Within HSE06, Ba3Sc2Te2O12 [P-4m2] is found to have a theoretical bandgap of 4.55 eV.

Within HSE06, TlSr2RhNb2O9 [P-3m1] is found to have a theoretical bandgap of 2.92 eV.

VMnFeSi [F-43m] was studied in r2SCANh, where its theoretical bandgap equals 0.55 eV.

Cu2ZnSiTe4 [Pc] was studied in HSE06, where its theoretical bandgap equals 1.34 eV. Measurements on Cu2ZnSiTe4 (stannite, I-42m) find a band gap of 1.47 eV (300 K, direct).

Within HSE06, GdAg12Cd12Ga11Te36 [Cm] is found to have a theoretical bandgap of 0.86 eV.

CdZn3Sn4N8 [P-4m2] was studied in HSE06, where its theoretical bandgap equals 0.91 eV.

GdY6HfSi8O28 [P1] was studied in HSE06, where its theoretical bandgap equals 1.20 eV.

Within r2SCAN+rVV10, TlCl (thallium(I) chloride) [Pm-3m] is found to have a theoretical bandgap of 2.36 eV. In experiments on it, the band gap is 3.2 eV (single crystal, luminescence excitation spectra).

In2SnO5 [Cmcm] was studied in an optimally tuned hybrid with spin-orbit coupling, where its theoretical bandgap equals 3.76 eV.

SrCa(O2)2 [I41/amd] was studied in HSE06, where its theoretical bandgap equals 4.75 eV.

Within r2SCANh, Cu2ZnSnS4 (CZTS) [I-42m] is found to have a theoretical bandgap of 1.05 eV.

Within HSE06, Bi3IrO6 [Ia-3] is found to have a theoretical bandgap of 1.26 eV.

Within HSE06, YNiCl [R-3m] is found to have a theoretical bandgap of 0.00 eV.

Within r2SCAN, Zr9Ga2C6 [P-3m1] is found to have a theoretical bandgap of 0.00 eV.

Within HSE06, PbO (lead(II) oxide) [Ibam] is found to have a theoretical bandgap of 2.97 eV. Experimentally, PbO (phase not stated) has a band gap of 2.8 eV.

Within HSE06, BiTaSeS2 [Pma2] is found to have a theoretical bandgap of 0.00 eV.